DFT results

Al$_2$InSc$_2$N$_5$ in R-3m, #166 was studied in GGA-PBEsol (remark: without LO-TO splitting), where its ω$_{max}$(Γ) equals 709 cm^-1.
cubic GaN was studied in GFN1-xTB (tight binding) (remark: without LO-TO splitting), where its ω$_{max}$(Γ) equals 409 cm^-1. In the lab, it shows a highest zone-centre phonon of 552 cm⁻¹.
MgLaScCd in F-43m was studied in SevenNet-0 (machine-learned potential) (remark: without LO-TO splitting), where its ω$_{max}$(Γ) equals 151 cm^-1.
BaSrCaAs2 in Cmc21 was studied in GGA-PBEsol (remark: without LO-TO splitting), where its ω$_{max}$(Γ) equals 241 cm^-1.